Simulation summary

γ-CuI(110) surface (F4̄3m), 10.6 Å thin film by PBEsol → calculated band gap 1.55 eV [experiment: bulk CuI (F-43m): band gap = 2.95 eV]
TiTaAl4 (Amm2), (010) surface, 7.8 Å film by r2SCAN → calculated band gap 0.00 eV
rock-salt CdO by HSE06 (remark: doubtful: the step to a band edge, which was taken from another method's bands, may not hold here) → calculated band gap 0.78 eV [experiment: band gap = 0.84 eV (rocksalt, 300 K, indirect)]
tetragonal SrZrO₃ (I4/mcm) by PBEsol → calculated band gap 3.68 eV
In₂PAs(112̄0) surface (R3m), 4.3 Å thin film by LDA → calculated band gap 1.66 eV
HgZnSeTe (R3m) by PBE → calculated band gap 0.00 eV
Ti3GaAl2 (P2/m), (001) surface, 20.8 Å film by PBE → calculated band gap 0.00 eV
Mg2ZnO3 (Immm), (001) surface, 18.1 Å film by SCAN → calculated band gap 1.92 eV
WSeTe (Pm), sheet, 2 layers by GLLB-SC → calculated band gap 1.59 eV
PdSe (P6₃/mmc) by PBE → calculated band gap 0.00 eV [experiment: PdSe (B34, P42/m): band gap = 0.2 eV (polycrystal, thermal gap, n-type)]
WGeSi(100) surface (Cmmm), 4.7 Å thin film by PBE → calculated band gap 0.00 eV
α-cristobalite GeO₂(001) surface (P4₁2₁2), 9.1 Å thin film by revPBE → calculated band gap 2.24 eV [experiment: bulk GeO2 (rutile, P42/mnm): band gap = 4.68 eV (10 K, optical absorption)]
B2 MgRh by PW91 → calculated band gap 0.00 eV
Sc₂GaN₃ (P3̄m1) by PBEsol → calculated band gap 0.73 eV
SnGeSe2 (Pmc21) by PBE0@PBE → calculated band gap 1.55 eV
CuAu-ordered InGaP₂ by PBE0@PBE → calculated band gap 2.11 eV [experiment: InGaP2 (phase not stated): band gap = 1.83 eV (p-type)]
LaTaN2O (Fmmm) by PBEsol → calculated band gap 0.64 eV [experiment: LaTaN2O (phase not stated): optical gap = 2.0 eV (powder, diffuse reflectance onset)]
CdZnO₂(112̄0) surface (P3m1), 6.8 Å thin film by HSE03 → calculated band gap 2.07 eV
alpha-PbO2-type SnO2 (Pbcn), (100) surface, 4.8 Å film by HSE06@PBE → calculated band gap 2.78 eV [experiment: SnO2 (Pbcn): band gap = 3.79 eV (film, (100) face, optical transmittance)]
SnIrO₄(110) surface (I4₁md), 6.9 Å thin film by PBEsol → calculated band gap 0.00 eV
BaSrHgAs₂ (P3m1) by PBE → calculated band gap 0.00 eV
tetragonal AgNbO₃ by HSE06 → calculated band gap 2.02 eV [experiment: AgNbO3 (phase not stated): band gap = 2.86 eV]
NbSiC2 (P63mc), (11-20) surface, 4.8 Å film by LDA → calculated band gap 0.00 eV
Ca₂TiSiO₆ (P4/mmm) by PBE → calculated band gap 1.78 eV